{"formula": "WB2", "sg": "R-3m", "experimental value": "WB2 (P6/mmm): volume 8.03 Å³/atom (diffraction)", "xc": "PET-OMAD-S (machine-learned potential)", "atomic volume [Å^3/atom]": 9.1}
{"formula": "rhombohedral Ba2BiTaO6", "case": "at a pressure of 15 GPa", "xc": "PBEsol", "atomic volume [Å^3/atom]": 14.2}
{"formula": "Ir-Cu-Al compound IrCuAl2", "sg": "Fm-3m, cubic", "xc": "optB88-vdW", "atomic volume [Å^3/atom]": 13.9}
{"formula": "SiSSe", "sg": "Ima2, orthorhombic", "case": "at a pressure of 6 GPa", "xc": "rVV10", "atomic volume [Å^3/atom]": 21.5}
{"formula": "Hf2Zr2CN3", "sg": "Pmmm, orthorhombic", "xc": "PBEsol", "atomic volume [Å^3/atom]": 11.8}
{"formula": "wolframite-type magnesium molybdate", "sg": "P2/c, monoclinic", "experimental value": "MgMoO4 (C2/m): volume 13.23 Å³/atom (293 K, diffraction)", "xc": "LDA", "atomic volume [Å^3/atom]": 10.5}
{"formula": "Pd-Au-Ag compound Pd5AuAg2", "sg": "P2/m, monoclinic", "xc": "optB86b-vdW", "atomic volume [Å^3/atom]": 15.7}
{"formula": "Ir-Ga-Al compound Ir3Ga2Al", "sg": "P4/mmm, tetragonal", "case": "+1.5% equibiaxial strain in (001)", "xc": "LDA", "atomic volume [Å^3/atom]": 13.7}
{"formula": "InBiSe2", "sg": "R3m", "xc": "PET-OMat-S (machine-learned potential)", "atomic volume [Å^3/atom]": 30.3}
{"formula": "InGa2As3", "sg": "C2221", "xc": "PBEsol", "atomic volume [Å^3/atom]": 24.4}
{"formula": "Zr3RuPt2", "sg": "P4/mmm", "xc": "HSE06", "atomic volume [Å^3/atom]": 18.2}
{"formula": "tantala", "sg": "Cmmm, orthorhombic", "case": "P2/m before relaxation", "experimental value": "Ta2O5 (Pmmm): volume 12.73 Å³/atom (diffraction)", "xc": "SevenNet-0+D3(BJ) (machine-learned potential)", "atomic volume [Å^3/atom]": 14.0}
{"formula": "Cd2Mg5Te7", "sg": "R3m", "xc": "r2SCAN", "atomic volume [Å^3/atom]": 34.2}
{"formula": "potassium thallium sulfide (KTlS)", "sg": "P3m1, trigonal", "xc": "r2SCAN", "atomic volume [Å^3/atom]": 32.0}
{"formula": "strontium magnesium telluride (SrMgTe2)", "sg": "R-3m, rhombohedral", "xc": "MACE-MPA-0 (machine-learned potential)", "atomic volume [Å^3/atom]": 31.7}
{"formula": "Ga5N2P3", "sg": "R3m, rhombohedral", "xc": "HSE06", "atomic volume [Å^3/atom]": 16.6}
{"formula": "cesium gold silver arsenide (Cs4AuAgAs2)", "sg": "C2/m, monoclinic", "xc": "r2SCAN", "atomic volume [Å^3/atom]": 36.8}
{"formula": "Ti-Ta-W-Al compound TiTaWAl", "sg": "F-43m, cubic", "xc": "r2SCAN", "atomic volume [Å^3/atom]": 16.4}
{"formula": "BeAl2Te3Se", "sg": "P1, triclinic", "xc": "PBEsol", "atomic volume [Å^3/atom]": 26.6}
{"formula": "Ag-Zn compound Ag2Zn", "sg": "I4/mmm, tetragonal", "case": "+1.2% equibiaxial strain in (100)", "xc": "PBEsol", "atomic volume [Å^3/atom]": 15.8}
{"formula": "LiBa4CuC2O10", "sg": "I-42m, tetragonal", "xc": "HSE06", "atomic volume [Å^3/atom]": 14.1}
{"formula": "YFe2Zn", "sg": "R3m", "xc": "HISS", "remark": "doubtful: it relaxed to a cell whose proportions differ from the given one's by over 8%", "atomic volume [Å^3/atom]": 18.9}
{"formula": "Ba2Bi2O5", "sg": "P21/c", "xc": "r2SCAN", "atomic volume [Å^3/atom]": 18.9}
{"formula": "chromium diboride", "sg": "P6_3/mmc, hexagonal", "experimental value": "CrB2 (P6/mmm): volume 7.82 Å³/atom (diffraction)", "xc": "r2SCAN", "atomic volume [Å^3/atom]": 7.7}